First-principles data

HSE06@PBE gives a sheet of Bi2Sb2Te3Se3 (+0.8% biaxial strain in its plane) a calculated min. direct gap of 1.113 eV.
PBEsol gives Cs4HfZrI12 (R-3m) an arithmetic mean of the Voigt and Reuss shear moduli of 6.00 GPa, a Young's modulus (Voigt–Reuss–Hill average) of 15.23 GPa, an elastic stiffness constant C11 of 20.17 GPa, an elastic stiffness constant C12 of 7.04 GPa and an elastic stiffness constant C13 of 5.80 GPa.
LDA predicts that Cs2CuGaCl6 (P-3m1) (remark: doubtful: it includes the strain energy of another functional's geometry) has a formation energy per atom of -1.53 eV atom⁻¹.
PBEsol+D3 gives a freestanding sheet of GaTe (gallium telluride) a conduction band minimum below the vacuum level of 3.59 eV.
r2SCAN predicts that intermetallic Fe₃Sn (P6₃/mmc, #194) (spins ferromagnetic) has a net spin moment of 1.89 μB/atom. Experiment gives Fe3Sn (P63/mmc) a saturation moment per atom of 1.7 μB (single crystal, 2 K, SQUID magnetometry).
revPBE predicts that ScCu2InO4 (P2/m) (-1% biaxial strain in the (001) plane) has a CBM effective mass of 0.60 mₑ.
SevenNet-l3i5 (machine-learned potential) gives the barium strontium ruthenium oxide BaSrRu₂O₆ (Imm2, #44) (-2% biaxial strain in the (001) plane) an atomic volume of 12.8 Å^3/atom.
PBEsol predicts that Na3BiO4 (Cmmm) (-1.6% biaxial strain in the (001) plane) has an elastic strain energy of 3.310 meV per atom and a mean in-plane stress (negative in compression) of -2.301 GPa.
CHGNet 0.3.0 (machine-learned potential) gives the cobalt palladium fluoride CoPdF₄ (Cmmm, #65) (+0.5% biaxial strain in the (001) plane) an elastic strain energy of 0.118 meV per atom and a mean in-plane stress (negative in compression) of 0.318 GPa.
LDA predicts that ZnGe2HfO5 (P3m1) has a hole effective mass mh* harmonically averaged over directions of 0.743 mₑ.
PBEsol gives ScAlO₃ (scandium aluminate) (R3c, #161) a calculated min. direct gap of 4.863 eV.
optB86b-vdW predicts that intermetallic CoCuSn₂ (P-3m1, #164) has a DOS within ~0.2 eV of EF of 0.648 states/eV per atom and a mean magnitude of the group velocity on the Fermi surface of 5.408 10⁵ m/s.
PBEsol gives intermetallic Ag₃Cu₃Sn₂ (Pmm2, #25) (-1% biaxial strain in the (001) plane) a cell length a of 4.445 angstrom, a cell parameter along the b axis of 5.743 angstrom, a unit cell dimension c of 5.030 angstrom, a mass per unit volume of 9.720 g/cm3, a mean nearest-neighbour distance of 2.728 angstrom and a smallest first-neighbour distance of silver of 2.719 angstrom.
PBEsol gives AgCuO (P4322) (on the lattice of InCuO) (remark: doubtful: the gap is so narrow that the bands may be crossed or inverted) a calculated energy band gap of 0.03 eV.
MACE-MPA-0+D3(BJ) (machine-learned potential) gives the lutetium scandium tantalum oxide LuScTa₂O₈ (P2, #3) (-2% uniaxial strain along [001]) an atomic volume of 12.0 Å^3/atom.
MACE-MPA-0 (machine-learned potential) predicts that the ruthenium cobalt platinum silicide RuCoPt₂Si₈ (P4mm, #99) has a formation energy per atom of -0.40 eV atom⁻¹.